Simulation summary

1. Sn4SbTe2 (R3m, rhombohedral): DFT-r2SCAN enthalpy of formation -0.13 eV per atom
2. KRuO4 (I41/a): DFT-r2SCAN enthalpy of formation -1.23 eV per atom
3. Na2Ni2Rh2AlSi3 (P4mm, tetragonal): r2SCAN+rVV10 enthalpy of formation -0.48 eV per atom
4. Mn4Sn3 (Pnma): DFT-r2SCAN enthalpy of formation -0.05 eV per atom
5. SbSi6N7 (P31c, trigonal): DFT-HSE06 enthalpy of formation -0.71 eV per atom
6. LiMgInTe3 (P1): HSEsol enthalpy of formation -0.81 eV per atom
7. LiBaGa3N4 (P42/m): r2SCAN+rVV10 enthalpy of formation -0.71 eV per atom
8. GaTe (P-3m1, trigonal): r2SCAN+rVV10 enthalpy of formation -0.41 eV per atom [measured: GaTe (C2/m): formation enthalpy = -78 kJ/mol, or -0.40421 eV/atom (298 K, calorimetry)]
9. Ga5O6N (C2/m, monoclinic): r2SCAN+rVV10 enthalpy of formation -1.87 eV per atom
10. Ba2LuBO2N2 (C2/m, monoclinic): DFT-r2SCAN enthalpy of formation -2.27 eV per atom
11. Sr3LaH9 (Pm-3m, cubic): DFT-r2SCAN enthalpy of formation -0.59 eV per atom
12. CuVS3 (Pmn21): DFT-r2SCAN enthalpy of formation -0.69 eV per atom
13. Cs2TeSe4 (C2/m, monoclinic): r2SCAN+rVV10 enthalpy of formation -0.78 eV per atom
14. Pt2Bi3Br2 (R-3m, rhombohedral): r2SCAN+D4 enthalpy of formation -0.36 eV per atom
15. SiTeS (P2_1/c, monoclinic): HSE06+D3 enthalpy of formation -0.37 eV per atom
16. ZnTaAsO6 (P312, trigonal): DFT-r2SCAN enthalpy of formation -1.99 eV per atom
17. Sr3Cl2F4 (P4/nmm): r2SCAN+rVV10 enthalpy of formation -3.88 eV per atom
18. MgZr2O5 (Cmcm, orthorhombic): DFT-r2SCAN enthalpy of formation -3.51 eV per atom
19. NaBa4Lu3H6O6 (Im-3m, cubic): DFT-r2SCAN enthalpy of formation -2.10 eV per atom
20. Ba5Ge3 (P4/ncc, tetragonal): DFT-r2SCAN enthalpy of formation -0.65 eV per atom
21. ScS (P6_3/mmc, hexagonal): DFT-PBEsol enthalpy of formation -1.96 eV per atom [measured: ScS (Fm-3m): formation enthalpy = -413 kJ/mol (powder, 298 K, mass-loss Knudsen effusion)]
22. Y2Te2Se (R-3m, rhombohedral): HSE06+D3 enthalpy of formation -1.75 eV per atom
23. HfZn (R-3m, rhombohedral): DFT-r2SCAN enthalpy of formation -0.23 eV per atom
24. LiNiBi (F-43m, cubic): r2SCAN+rVV10 enthalpy of formation -0.15 eV per atom
25. Hf9C6As4 (P-3m1, trigonal): DFT-PBEsol enthalpy of formation -0.93 eV per atom
26. CaPbSe2 (P4/mmm): r2SCAN+rVV10 enthalpy of formation -1.49 eV per atom
27. Pd3Pb3Bi4 (I4/m, tetragonal): r2SCAN+rVV10 enthalpy of formation -0.19 eV per atom
28. K2TiS3 (Cmcm, orthorhombic): r2SCAN+rVV10 enthalpy of formation -1.60 eV per atom
29. TmIr (Pm-3m): DFT-r2SCAN enthalpy of formation -1.03 eV per atom
30. ScAl3O6 (R3, rhombohedral): DFT-HSE06 enthalpy of formation -3.24 eV per atom
31. Ni9Be3Si4 (Pm-3m, cubic): DFT-r2SCAN enthalpy of formation -0.48 eV per atom
32. Ti7O13 (C2/m, monoclinic): DFT-r2SCAN enthalpy of formation -3.28 eV per atom [measured: Ti7O13 (P-1): formation enthalpy = -6178 kJ/mol (298 K)]